Formula, Space group, Case, Theory, Remark, Result, experiment
Ba, Im-3m, +2.4% uniaxial strain along [111], DFT-r2SCAN, -, resistivity–mean free path product in the basal plane 27.23 10⁻¹⁶ Ω m²; ρ0λ along c 24.93 10⁻¹⁶ Ω m²; strain-induced change in total energy 2.345 meV per atom; uniaxial stress σ (positive in tension) 0.460 GPa, -
YCu, Pm-3m, -, DFT-r2SCAN, -, formation energy per atom -0.25 eV per atom, formation enthalpy = -39 kJ/mol
RhAl, R-3m, -, PET-OMAD-S (machine-learned potential), -, polycrystalline Poisson's ratio ν (Hill average) 0.278; vL (polycrystal) 6.257 km s⁻¹; polycrystalline shear wave velocity 3.469 km s⁻¹; θD^el 488.1 K, -
AlB2-type scandium diboride, P6/mmm, -, DFT (LDA), -, N(E) within ~0.4 eV of EF 0.291 states/eV per atom, -
fcc palladium, -, -, DFT (LDA), -, bulk modulus B0 229 GPa, "bulk modulus = 193.06 GPa (cubic, 298 K)"
rock-salt magnesium monoxide, -, sheared by +6.75% between the [001] and [110] axes, DFT-PBEsol, -, vL (polycrystal) 9.503 km s⁻¹; polycrystalline shear wave velocity 5.882 km s⁻¹; θD^el 916.4 K, "unstrained MgO (periclase, Fm-3m): longitudinal speed of sound = 9.661 km/s (polycrystal, 298 K, ultrasonic interferometry), Debye temperature = 942 K (298 K, from elastic constants, from room-temperature elastic data); unstrained MgO (rock salt, Fm-3m): transverse speed of sound = 6.014 km/s (300 K, Hill average of single-crystal constants, ultrasonic pulse)"
lead(II) titanate, P4mm, P = 8 GPa, DFT-PBEsol, -, unit cell dimension a 3.856 angstrom; c lattice constant 3.920 angstrom; density ρ 8.636 g/cm^3; avg. NN distance rNN 2.019 angstrom; shortest bond length from Pb to its first coordination sphere 2.578 angstrom; maximum distance from Pb to its first-shell neighbors 2.734 angstrom, "PbTiO3 (P4mm) at ambient pressure: density = 7.78 g/cm³ (ceramic); PbTiO3 (tetragonal, P4mm) at ambient pressure: a = 3.904, c = 4.151 Å"
VNbCS, R3m, -, DFT-r2SCAN, -, atomic volume 12.8 Å³ per atom, -
wurtzite zinc monoxide, -, -1.5% equibiaxial strain in (0001), GLLB-SC, -, orientationally averaged effective hole mass (harmonic average) 0.650 m_0, unstrained ZnO (P63mc): hole mass = 0.59 m_e (overall value)
cubic aluminium arsenide, -, -0.75% equibiaxial strain in (110), PBEsol on HSE06 bands + spin-orbit coupling, -, "electron mobility (directional average, 300 K) 480.5 cm²/Vs; directionally averaged electron mobility in the plane of the applied strain at room temperature 401.3 cm²/Vs; 300 K electron mobility, perpendicular to the plane of strain 638.8 cm²/Vs; directionally averaged hole mobility at room temperature 251.3 cm²/Vs; μp (∥ strained plane, avg., 300 K) 320.1 cm²/Vs; μp normal to the strained plane at room temperature 113.8 cm²/Vs", "unstrained AlAs (F-43m): hole mobility = 200 cm²/(V s) (291 K); unstrained AlAs (cubic, F-43m): electron mobility = 180 cm²/(V s) (300 K)"
HfSiC2, P-4m2, -, DFT-PBEsol, -, atomic volume 12.9 Å³ per atom, -
3C-carborundum, F-43m, P = 20 GPa, DFT-PBEsol, -, unit cell dimension a 4.245 angstrom; density ρ 3.482 g/cm^3; avg. NN distance rNN 1.838 angstrom; shortest bond length from C to its first coordination sphere 1.838 angstrom; maximum distance from C to its first-shell neighbors 1.838 angstrom; (V − V0)/V0 -7.497 %, "SiC (cubic, F-43m) at ambient pressure: a = 4.348 Å; SiC (β (3C), F-43m) at ambient pressure: density = 3.21 g/cm³ (293 K)"
wurtzite BP, P63mc, +1% biaxial strain in the (0001) plane, PET-OMAD-S (machine-learned potential), -, softest optical mode frequency at q = 0 (negative if unstable) 188.2 cm-1; directionally averaged lattice thermal conductivity κL at room temperature 394.6 W m⁻¹ K⁻¹; in-plane (⊥ c) lattice thermal conductivity at room temperature 417.5 W m⁻¹ K⁻¹; phonon thermal conductivity along the c-axis at room temperature 348.7 W m⁻¹ K⁻¹; average lattice thermal conductivity of the isotopically pure crystal at room temperature 425.7 W m⁻¹ K⁻¹, "unstrained BP (F-43m): thermal conductivity = 350 W/(m K) (300 K); unstrained BP (zincblende, F-43m): thermal conductivity = 4.6 W/(cm K)"
Ge5C3, P-43m, -, GFN1-xTB (tight binding), -, bulk modulus B0 121 GPa, -
stishovite (SiO2), P42/mnm, -2% uniaxial strain along [110], GW (G0W0 from PBE), -, calculated minimum direct energy gap 8.382 eV, "unstrained SiO2 (P42/mnm): optical gap = 8.75 eV (single crystal, 290 K, optical absorption threshold)"
Na4HCl3, Pm-3m, -, DFT-PBEsol, doubtful: the cell and its end members may not have kept one structure, mixing energy relative to NaCl and NaH in the Fm-3m structure 40.59 meV per atom, -
HfTaNbN3, I4mm, -, PET-MAD-S 1.6 (machine-learned potential), without LO-TO splitting, highest-frequency Γ mode without LO–TO splitting 569 cm-1, -
sudburyite (PdSb), P63/mmc, +1% biaxial strain in the (0001) plane, PET-OMAD-S (machine-learned potential), -, atomic volume 20.4 Å³ per atom, unstrained PdSb (P63/mmc): volume = 20.10 Å³/atom (diffraction)
Ruddlesden-Popper Sr2TiO4, I4/mmm, -1% biaxial strain in the (001) plane, WC, doubtful, CBM effective mass 0.56 m_0, -
L12 AlCu3, Pm-3m, -, DFT-PBE, -, N(E) within ~0.4 eV of EF 0.305 states/eV per atom; mixing energy relative to Cu and Al in the Fm-3m structure -181.6 meV per atom, -
TiWRuAg, P4mm, -, MACE-MPA-0 (machine-learned potential), doubtful: it relaxed to a cell whose proportions differ from the given one's by over 8%, single-crystal elastic constant C44 77.78 GPa; polycrystalline Poisson's ratio ν (Hill average) 0.369; vL (polycrystal) 4.675 km s⁻¹; polycrystalline shear wave velocity 2.128 km s⁻¹; θD^el 284.7 K, -
AlN, F-43m, -, DFT-PBEsol, -, calculated minimum direct energy gap 4.066 eV, "AlN (F-43m): smallest direct gap = 5.93 eV (film, spectroscopic ellipsometry)"
B2NP, P-4m2, -0.5% equibiaxial strain in (001), DFT-PBEsol, -, single-crystal elastic constant C13 128.8 GPa; single-crystal elastic constant C33 489.5 GPa; single-crystal elastic constant C44 243.7 GPa; strain-induced change in total energy 0.698 meV per atom; mean biaxial stress (tension positive) -2.588 GPa; polycrystalline Poisson's ratio ν (Hill average) 0.159, -
ordered Ge0.75Si0.25, P-4m2, -, DFT-PBEsol, -, formation energy per atom 0.01 eV per atom, -
TaVCN, P-6m2, -, DFT-PBEsol, -, formation energy per atom -0.74 eV per atom, -
AgAl3, Cmmm, -, DFT-PBEsol, without LO-TO splitting, highest-frequency Γ mode without LO–TO splitting 328 cm-1, -
TaWMoAs3, P3m1, -, DFT-r2SCAN, -, bulk modulus B0 196 GPa, -
anti-CdI2-type ditantalum carbide, -, +1% [0001] uniaxial strain, MACE-MPA-0 (machine-learned potential), -, strain-induced change in total energy 1.759 meV per atom; uniaxial stress σ (positive in tension) 4.063 GPa, -
niccolite (nickel monoarsenide), -, -, DFT-PBE, -, N(E) within ~0.2 eV of EF 0.599 states/eV per atom; Fermi-surface average of vF 5.262 10⁵ m/s, -
B2 AuZn, -, +1% [111] uniaxial strain, DFT-PBEsol, without LO-TO splitting, highest-frequency Γ mode without LO–TO splitting 146 cm-1, -
zinc-blende Si0.5Ge0.5, -, -, GFN1-xTB (tight binding), -, atomic volume 23.1 Å³ per atom, -
Al2PN, R3m, -, DFT-PBEsol, doubtful, linear thermal expansion coefficient parallel to the c axis at room temperature 1.918 ppm/K, -